DFT results

* cubic KAg3ZrSe4 (P-43m): LAK (remark: doubtful: it includes the strain energy of another functional's geometry) enthalpy of formation -0.9 eV/atom
* trigonal BaZnO2 (P3121): HSE06 theoretical bandgap 3.9 eV
* rhombohedral Cu3Te2 (R32): PET-OMat-S (machine-learned potential) lowest zone-center optical phonon frequency (negative if imaginary) 60.95 1/cm
* tetragonal TaNbCo2Si2 (P-4m2): r2SCAN theoretical bandgap 1.2 eV
* rhombohedral Zr2AlN (R3m): r2SCAN cell volume per atom 16 Å³ per atom
* tetragonal Al5PSb4 (I-4), (001) in-plane biaxial strain of -1.2%: PET-OMAD-S (machine-learned potential) cell volume per atom 27 Å³ per atom
* monoclinic YScO4 (Cm): HSE06 theoretical bandgap 5.5 eV
* orthorhombic RuAuO3 (Pmmm): HSE06 DOS within ~0.2 eV of EF 0.134 states/eV per atom
* hexagonal ZrNiCuAl (P-6m2): PBEsol+DMFT (remark: doubtful: differences from other cells or methods may come from unequal k-meshes, smearings or other settings) largest long-lived d-shell local moment in the paramagnetic state 0.063 Bohr magnetons, instantaneous d-shell moment (maximum over sites) 1.006 Bohr magnetons, effective mass enhancement 1.087
* orthorhombic Ba2AuSb (Amm2): PBEsol DOS within ~0.2 eV of EF 0.368 states/eV per atom, mean Fermi velocity ⟨vF⟩ 1.972 10⁵ m/s, structural energy difference relative to the Fm-3m form 51.27 meV atom⁻¹
* cubic Nb2MoRu (Fm-3m): PET-OMAD-S (machine-learned potential) lowest zone-center optical phonon frequency (negative if imaginary) 177.7 1/cm
* monoclinic La2Rh2Ag (P2/m), (001) in-plane biaxial strain of -1.2%: r2SCAN DOS within ~0.2 eV of EF 0.507 states/eV per atom, E_strain 3.400 meV atom⁻¹, average in-plane normal stress (+ tensile, − compressive) -2.061 GPa
* TiFe (Cmmm): PBEsol DOS within ~0.2 eV of EF 0.561 states/eV per atom, spin polarization ratio near the Fermi energy 12.65 %, maximum atom-resolved spin moment 1.024 Bohr magnetons
* orthorhombic Nb2TiC3 (Immm): PBEsol enthalpy of formation -0.8 eV/atom
* Ta3VGa4 (Cm): r2SCAN+rVV10+SOC (remark: doubtful: it includes the strain energy of another functional's geometry) enthalpy of formation -0.2 eV/atom
* IrB (P4/nmm): BEEF-vdW DOS within ~0.2 eV of EF 0.354 states/eV per atom, mean Fermi velocity ⟨vF⟩ 4.987 10⁵ m/s, Drude plasma energy ħω_p averaged over directions 5.048 eV, ab-plane unscreened plasma frequency 5.727 eV, free-carrier plasma energy in the c direction 3.296 eV, ρ0λ averaged over transport directions 11.30 10⁻¹⁶ Ω m²
* TeSe2 (R-3m), +0.5% uniaxial strain along [1-100]: LDA E_strain 0.126 meV atom⁻¹, σ (uniaxial, tension positive) 0.302 GPa
* tetragonal MgYScPt2 (I-4m2), (001) in-plane biaxial strain of +1%: r2SCAN strain perpendicular to the (001) plane -0.893 %
* monoclinic KSc2NbO6 (C2/m): r2SCAN cell volume per atom 13 Å³ per atom
* tetragonal NaBiF4 (P4/mmm): PBEsol (remark: doubtful: two programs disagree under PBEsol) static dielectric constant ε0 22
* Ra2TlTaO6 (Fm-3m): PET-MAD-S 1.6 (machine-learned potential) cell volume per atom 16 Å³ per atom
* Ba2ZrPbO6 (Fm-3m): HSE06 theoretical bandgap 3.8 eV
* rhombohedral TlBiS2 (R-3m), at p = 1 GPa: PET-OMat-S (machine-learned potential) (remark: doubtful) mean phonon thermal conductivity κph at a temperature of 300 K 1.141 W m-1 K-1, in-plane (⊥ c) lattice thermal conductivity at 300 K 1.246 W m-1 K-1, c-axis component of the lattice thermal conductivity tensor at 300 K 0.932 W m-1 K-1, mean phonon thermal conductivity κph at 300 K, excluding phonon-isotope scattering 1.142 W m-1 K-1 [experimental value: TlBiS2 (R-3m) at ambient pressure: thermal conductivity = 0.875 W/(m K) (300 K)]
* orthorhombic Ga2BP3 (Cmc21), uniaxially strained by -1.5% along [010]: r2SCAN (remark: without LO-TO splitting) maximum zone-center phonon frequency (no LO-TO splitting) 710 1/cm